Calculated properties

OFR2 predicts that hexagonal WPt<sub>5</sub> [P-62m, no. 189] (+1% uniaxial strain along [1-100]) has a calculated band gap of 0.0 eV.
evGW0@PBEsol predicts that ZrGe2O6 [P-31m] has a calculated lowest direct bandgap of 6.041 eV.
HSE06 hybrid DFT gives rhombohedral Pb<sub>4</sub>HgSe<sub>2</sub>Te<sub>3</sub> [R3m, no. 160] a calculated band gap of 1.0 eV.
MACE-MPA-0 (machine-learned potential) gives SrMoF6 [I4/m] (-2% uniaxial strain along [110]) a V/N of 22 Å^3/atom.
HSE06 hybrid DFT predicts that Ta3W2Ru [P4/mmm] has a lowest zone-center optical phonon frequency (negative if imaginary) of 78.56 cm-1.
PET-OMat-S (machine-learned potential) gives tetragonal BaMnGe [P4/nmm, no. 129] (-3% biaxial strain in the (100) plane) (remark: without LO-TO splitting) a highest Γ-point phonon frequency of 253 cm-1.
r2SCAN meta-GGA gives Na2In2Se3Te [C2] a lowest zone-center optical phonon frequency (negative if imaginary) of 46.66 cm-1, an average ε<sub>∞</sub> of 5.078 and an isotropically averaged refractive index n(λ → ∞) of 2.253.
r²SCAN+D4 gives rhombohedral BSe [R-3m, no. 166] (+1.6% biaxial strain in the (0001) plane) an energy difference ΔE with respect to the unstrained lattice of 7.091 meV/atom and an average in-plane normal stress (+ tensile, − compressive) of 4.300 GPa.
DFT (PBEsol) predicts that tetragonal TiIn [P4/mmm, no. 123] (on the lattice of TiAl) has a ρ<sub>0λ</sub> within the basal plane of 9.142 10⁻¹⁶ Ω m² and a ρλ figure of merit for c-axis transport of 14.92 10⁻¹⁶ Ω m².
Experiment gives VPt3 (Pm-3m) a volume of 14.49 Å³/atom (diffraction). TM predicts that orthorhombic VPt<sub>3</sub> [Fmmm, no. 69] has a V/N of 14 Å^3/atom.
HSE06+D3(BJ) predicts that CH5NO2 [Pc] (at 3 GPa) has a calculated lowest direct bandgap of 6.226 eV.
PET-OMAD-S (machine-learned potential) predicts that monoclinic HgZn<sub>3</sub>Te<sub>3</sub>S [Cm, no. 8] has an enthalpy of formation of -0.4 eV per atom.
DFT (PBEsol) predicts that Cu2SiS2Te [Imm2] has a V/N of 20 Å^3/atom.
DFT-LDA predicts that tetragonal SrZn<sub>2</sub>PtGe [I4mm, no. 107] has a DOS near E<sub>F</sub> (about ±0.2 eV) of 0.387 states/eV per atom.
HSE06+D3(BJ) predicts that monoclinic Sb<sub>4</sub>O<sub>2</sub>S<sub>2</sub>TeSe [Cm, no. 8] has a calculated lowest direct bandgap of 0.978 eV.
MACE-MPA-0 (machine-learned potential) gives tetragonal Sc<sub>2</sub>Ga [I4/mmm, no. 139] a lowest zone-center optical phonon frequency (negative if imaginary) of 140.5 cm-1.
MACE-MPA-0 (machine-learned potential) gives trigonal ScAlWO<sub>6</sub> [P-31c, no. 163] a lowest zone-center optical phonon frequency (negative if imaginary) of 98.77 cm-1.
HSE06 hybrid DFT gives tetragonal Sr<sub>2</sub>Ni<sub>2</sub>GaGe [P4mm, no. 99] a calculated band gap of 0.0 eV.
r2SCAN meta-GGA predicts that orthorhombic YWO<sub>4</sub> [Cmmm, no. 65] (-1% biaxial strain in the (001) plane) has a lattice parameter a of 6.732 Å, a b-axis lattice constant of 6.872 Å, a cell parameter along the c axis of 3.325 Å, a crystallographic density D<sub>x</sub> of 7.270 g/cm^3, an average nearest-neighbor distance of 1.993 Å and a d<sub>min</sub>(O–first shell) of 1.880 Å.
TPSS gives hexagonal TiAs [P-6m2, no. 187] (-3% biaxial strain in the (0001) plane, other dimensions held) a DOS near E<sub>F</sub> (about ±0.2 eV) of 0.726 states/eV per atom, an average electron speed at the Fermi level of 2.703 10⁵ m/s, a spin polarisation of the electronic states near the Fermi level of -25.13 %, a max. atomic spin moment m<sub>s</sub> of 0.511 μB, an energy difference ΔE with respect to the unstrained lattice of 25.46 meV/atom and an average in-plane normal stress (+ tensile, − compressive) of -7.534 GPa.
DFT (PBEsol) predicts that monoclinic HfTi<sub>4</sub>Mn [C2/m, no. 12] (-3.6% biaxial strain in the (001) plane, other dimensions held) (remark: without LO-TO splitting) has a highest Γ-point phonon frequency of 315 cm-1.
SG4 gives PtAl7 [P2/m] a DOS near E<sub>F</sub> (about ±0.2 eV) of 0.369 states/eV per atom.
OFR2 gives Ti6AlInN2 [Fm-3m] a V/N of 14 Å^3/atom.
r2SCAN meta-GGA gives tetragonal HfTa<sub>2</sub>N [P4/nmm, no. 129] (remark: without LO-TO splitting) a highest Γ-point phonon frequency of 554 cm-1.
optB86b-vdW predicts that hexagonal Ba<sub>2</sub>NiCuAs<sub>2</sub> [P-6m2, no. 187] (on the lattice of Ba2NiAuAs2) has a DOS near E<sub>F</sub> (about ±0.2 eV) of 0.641 states/eV per atom and a max. atomic spin moment m<sub>s</sub> of 0.059 μB.
PET-MAD-S 1.6 (machine-learned potential) predicts that ZrMoPt4 [Pmmm] (remark: without LO-TO splitting) has a highest Γ-point phonon frequency of 200 cm-1.
r2SCAN meta-GGA gives orthorhombic MgAl<sub>2</sub>O<sub>4</sub> [Cmcm, no. 63] (+0.5% uniaxial strain along [001]) a distance from Mg to its farthest first-shell neighbor of 2.200 Å and an average lateral strain of -0.104 %.
PET-OMAD-S (machine-learned potential) predicts that rhombohedral AlSnS<sub>2</sub> [R-3m, no. 166] has an enthalpy of formation of -0.8 eV per atom.
r2SCAN meta-GGA predicts that monoclinic Be<sub>2</sub>Si<sub>2</sub>P<sub>3</sub>Sb [C2, no. 5] has an electron effective mass m* of 0.29 m_e.
HSE06 hybrid DFT predicts that Sr2RuAlO6 [Fm-3m] (+0.5% biaxial strain in the (001) plane) (remark: not the ground state) has a net magnetization of 0.3 μB per atom.
HSE06 hybrid DFT gives orthorhombic Co<sub>2</sub>N [Pnnm, no. 58] (+2.4% biaxial strain in the (001) plane, other dimensions held) a lowest zone-center optical phonon frequency (negative if imaginary) of -33.01 cm-1.
PET-MAD-S 1.6 (machine-learned potential) gives Ag2YGaSe4 [I-4] (remark: without LO-TO splitting) a highest Γ-point phonon frequency of 234 cm-1.